crystal; space group; case; method; remark; result; experiment
2H-WS2; P63/mmc; Mn substituting for W, 1 in 8; HSE06+D3(BJ); -; "total spin magnetic moment of the cell 1 μ_B; largest on-site spin moment 2.670 μ_B"; -
La5YSb6; C2/m; (010) surface, 20.4 Å film; PBEsol; -; mean density of states in a window of roughly ±0.2 eV centred on E_F 0.257 states/eV per atom; -
orthorhombic TaNbMoP₃; Amm2; (010)-oriented surface, 4.9 Å film; r²SCAN+SOC; doubtful: the cells may differ in a second way, such as a distortion that only some of them made, so their differences needn't come from the stated change; work function φ 4.44 eV; -
tetragonal ordered Ga₀.₂Al₀.₈N; I4̄; -; LAK; -; calculated electronic band gap 4.41 eV; -
monoclinic Ti₃Mo₅; C2/m; (010)-oriented surface, 4.5 Å film; HSE06; -; mean density of states in a window of roughly ±0.2 eV centred on E_F 1.134 states/eV per atom; -
Mg2OS; Pmmn; As substituting for S, 1 in 8; PBEsol+D3(BJ); -; "total spin magnetic moment of the cell 0.998 μ_B; largest on-site spin moment 0.272 μ_B"; -
hexagonal Co₂Pd; P6̄2m; neutral Vac_{Pd} center, 36-atom cell, Pd-rich; PBEsol; -; E_form 1.78 eV; -
Cr3Si; Pm-3n; Ta substituting for Cr, 1 in 24; SOGGA; -; mean density of states in a window of roughly ±0.4 eV centred on E_F 0.679 states/eV per atom; -
tetragonal Ti₂In; I4/mmm; Zr_{Ti} center, 1 in 18; PBEsol; -; substitution energy E_sub 0.16 eV; -
tetragonal BaCuSeF; P4/nmm; (100)-oriented surface, 8.3 Å film; HSE06; -; calculated min. direct gap 2.547 eV; bulk BaCuSeF (P4/nmm): band gap 3.0 eV (optical measurement)
WIr; Cmmm; -; r2SCAN; -; mean density of states in a window of roughly ±0.4 eV centred on E_F 0.679 states/eV per atom; -
cubic Hf₂FeCu; Fm3̄m; neutral Cu_{Hf} center, 32-atom cell; r2SCAN; -; "mean density of states in a window of roughly ±0.4 eV centred on E_F 0.697 states/eV per atom; spin polarisation near the Fermi level -10.91 %; total spin magnetic moment of the cell 3.852 μ_B; largest on-site spin moment 1.665 μ_B"; -
Sc2Rh5AlB2; P4/mbm; P substituting for B, 1 in 8; r2SCAN; -; substitution energy E_sub -0.18 eV; -
tetragonal ordered Ge₀.₅Si₀.₅O₂; P4̄2₁m; neutral Vac_{Si} center, 24-atom cell; r2SCAN; -; "calculated maximum gap around the Fermi energy 3.581 eV; calculated HOMO-LUMO gap 0.000 eV"; -
monoclinic Sr₃Ir₂Ga₄; C2/m; La_{Sr} center (15-fold site), 1 in 12; optB88-vdW; -; mean density of states in a window of roughly ±0.4 eV centred on E_F 0.595 states/eV per atom; -
Ni2CuAl2; R3m; neutral Cu vacancy, 35-atom cell, from the pure elements; r2SCAN; -; E_form 1.31 eV; -
trigonal ordered Mg₀.₅Zn₀.₅S; P3m1; (112̄0)-oriented surface, 5.8 Å film; HSE06; -; "mean nearest-neighbor separation 2.317 Å; slab thickness between the outermost nuclei 4.194 Å; minimum interatomic distance 2.249 Å"; -
tetragonal Mg₄Pd₅Au; P4/mmm; -; r²SCAN+rVV10; -; heat of formation -0.60 eV/atom; -
cubic TiNiZnIn; F4̄3m; (110)-oriented surface, 6.6 Å film; LDA; -; work function φ 4.73 eV; -
Sc2STe2; Cm; sheet, 2 layers; HSE06; -; calculated min. direct gap 0.671 eV; -
tetragonal Y₃Te₂Se; I4/mmm; (001)-oriented surface, 9.1 Å film; HSE06; doubtful: it includes the strain energy of another functional's geometry; surface energy 0.20 J m⁻²; -
CaAlSiH; P3m1; (11-20) surface, 8.2 Å film; r²SCAN+rVV10; -; EA 3.61 eV; -
triclinic ordered Hf₀.₅Zr₀.₅Si₂; P1̄; -; HSE06; -; heat of formation -0.65 eV/atom; -
tetragonal Pt₂Ni₂Cu₃Ru; I4mm; -; MACE-MPA-0 (machine-learned potential); -; "polycrystalline shear wave velocity 2.430 km/s; θ_D from elastic constants 344.9 K"; -
tetragonal NbPd₉Ag₂; P4/mmm; -; HSE03; -; mean density of states in a window of roughly ±0.4 eV centred on E_F 0.577 states/eV per atom; -
cubic Be₃Mn₄Si₃O₁₂Se; P4̄3n; -; PBEsol+DMFT; not the ground state; "largest persistent d-electron local moment in the paramagnet 4.862 μ_B; maximum equal-time d-shell moment 4.876 μ_B"; -
Cr3N2; R-3c; (0001) surface, 7.1 Å film; vdW-DF-C09; doubtful: it includes the strain energy of another functional's geometry; surface energy 2.71 J m⁻²; -
cubic VCo₇; Fm3̄m; neutral vanadium-on-Co antisite (next to 12 Co), 32-atom cell; r2SCAN; doubtful; "average displacement of first-nearest-neighbor atoms away from the defect site 0.021 Å; largest atomic shift in the host crystal 0.021 Å"; -
hexagonal Ag₃Cu; P6̄m2; (112̄0)-oriented surface, 4.2 Å film; EAM (force field); -; surface energy 1.08 J m⁻²; -
cubic antiperovskite Ba₃SnO; -; -; PBEsol; -; "Voigt–Reuss–Hill shear modulus 28.05 GPa; Young's modulus E in the Hill approximation 68.53 GPa; single-crystal elastic constant C11 79.28 GPa; single-crystal elastic constant C12 21.92 GPa; single-crystal elastic constant C44 27.63 GPa; Poisson's ratio (Voigt–Reuss–Hill average) 0.222"; -
monoclinic InGa₅Te₄S₂; Cm; -; BEEF-vdW; -; directional harmonic mean hole mass ⟨1/m_h*⟩⁻¹ 0.650 m0; -
monoclinic ordered Mg₀.₇₅Zn₀.₂₅Pt; C2/m; -; r²SCAN+SOC; -; mean density of states in a window of roughly ±0.4 eV centred on E_F 0.235 states/eV per atom; -